Pd$_2$Co$_3$(110) surface in I4/mmm, slab thickness = 5.5 Å | DFT (PBE) | theoretical band-gap energy 0.00 eV
ReMoWS$_6$ in Cm, nanosheet, 1 ML | r²SCAN+D3(BJ) | work function φ 4.32 eV
Ti$_2$Hf$_2$CN$_3$ in R3m, Zr atom occupying a Hf lattice site (next to 6 N), dopant: Zr, 12.5% | DFT (PBEsol) | a 3.114 angstrom | lattice constant c 30.25 angstrom | mean dopant-site bond length (CN = 6) 2.239 angstrom | change in cell volume per atom 0.233 %
In2Ga2AlAs5 in Cm | DFT (LDA) | conduction-band effective mass 0.03 m0
MgLi$_2$(100) surface in Cmcm, slab thickness = 9.8 Å | r²SCAN+D3(BJ) | DOS within ~0.2 eV of E$_F$ 0.506 states/eV per atom
MoPt2-type Ni$_2$V(001) surface, slab thickness = 3.8 Å | DFT (PBEsol) | work function φ 5.06 eV
antifluorite rubidium sulfide | DFT (PBE) | theoretical largest spacing between adjacent energy levels near the Fermi level 1.965 eV | theoretical energy separation between the highest filled and lowest empty states 1.965 eV
hafnium diselenide (HfSe$_2$) in P2$_1$/c, (001) face, slab thickness = 13.2 Å | DFT (PBEsol) (remark: doubtful: it includes the strain energy of another functional's geometry) | surface energy γ 0.67 J m⁻²
AlCr$_2$, (110)-cut slab, approximately 8 Å thick, with Tl on the outermost Al sites | DFT (LDA) | theoretical band-gap energy 0.00 eV
boron nitride (BN) in Fmm2, nanosheet, 5-layer-thick film | DFT (LDA) | CBM depth below vacuum 1.98 eV; vs observed: BN (cubic, F-43m): electron affinity -0.3 eV
4H-germanium | DFT (PBE) | atomic volume 24.0 Å3/atom; vs observed: Ge (Fd-3m): volume 22.63 Å³/atom (diffraction)
HfWSTe$_3$, neutral missing W atom in a sheet, simulation box of 36 atoms | DFT (PBEsol) | out-of-plane distance between the outermost atoms 4.029 angstrom | mean outward relaxation of the nearest neighbours around the defect -0.013 angstrom | maximum host-atom displacement 0.374 angstrom
Cu5Zn2 in C2/m, (001) surface, 17.5 Å film | DFT (PBEsol) | theoretical band-gap energy 0.00 eV
CaCd2P2 in P-3m1 | PBEsol+D3(BJ) | theoretical direct band gap 0.772 eV; vs observed: band gap 1.58 eV (powder, photoluminescence)
GaAlB$_4$N$_6$ in Pm, neutral missing B atom (site 3 of 4), 24 atoms per supercell, pure elements as reference | DFT (LDA) (remark: doubtful: it includes the strain energy of another functional's geometry) | E$_{form}$ 7.62 eV
Ge$_5$SiN$_8$ in Pm | DFT (PBEsol) | a 7.968 angstrom | length of lattice vector b 3.052 angstrom | lattice constant c 7.983 angstrom